First-principles data

Within DFT (PBE), a (10$\bar{1}$0)-oriented GaSc$_2$N$_3$ surface in P$\bar{3}$m1, #164 (10.9 Å film) is found to have an ionization potential of 4.32 eV.

Within HSE06@PBE, a (100)-oriented BiLiSeTe surface in Pmn2$_1$, #31 (8.9 Å film) is found to have a computed band gap of 1.01 eV.

An atomically thin sheet of TaSe$_2$ in P6$_3$/mmc, #194 (4 layers) was studied in optB88-vdW, where its density of states within about 0.2 eV of the Fermi level equals 0.829 states/eV per atom.

a (0001)-oriented Ni$_2$Co surface in P$\bar{3}$m1, #164 (12.0 Å film) was studied in r2SCAN meta-GGA, where its density of states within about 0.2 eV of the Fermi level equals 0.961 states/eV per atom, its spin polarisation near the Fermi level equals -69.98 % and its largest spin moment on one atom equals 1.932 μB.

A substitutional lead impurity at the aluminum site in Al$_2$Ga$_3$InP$_6$ in Pmm2, #25 (1 in 4) was studied in PW91 (remark: doubtful: it includes the strain energy of another functional's geometry), where its substitution energy equals 2.61 eV.

An atomically thin sheet of Mo$_2$SeS$_3$ was studied in DFT (PBEsol), where its computed widest gap near the Fermi level equals 1.734 eV and its computed gap between filled and empty levels equals 1.734 eV.

Mg$_3$SSe$_2$ in P3m1, #156 was studied in PET-OMAD-S (machine-learned potential), where its energy of formation equals -1.27 eV per atom.

Within SCAN, a neutral nitrogen vacancy defect (next to 4 Hf and 2 Ti) in HfTiCN in I$\bar{4}$m2, #119 (32-atom cell) is found to have a density of states within about 0.4 eV of the Fermi level of 0.292 states/eV per atom.

LiIn2 in P-3m1 was studied in DFT (PBE), where its volume equals 23.1 Å³ per atom.

a (001)-oriented PdTiSi$_2$ surface in P2$_1$/m, #11 (13.7 Å film) was studied in DFT (PBE) (remark: doubtful: it includes the strain energy of another functional's geometry), where its surface energy equals 1.81 J/m².

Within DFT (PBE), a (110)-oriented rocksalt LiH surface (5.7 Å film) is found to have an ionization potential of 4.51 eV.

rocksalt SrO was studied in HSE06@PBE, where its computed smallest direct gap equals 5.135 eV. Experiment gives it a smallest direct gap of 5.79 eV (at X, at an unstated temperature, by optical measurements, on a single crystal).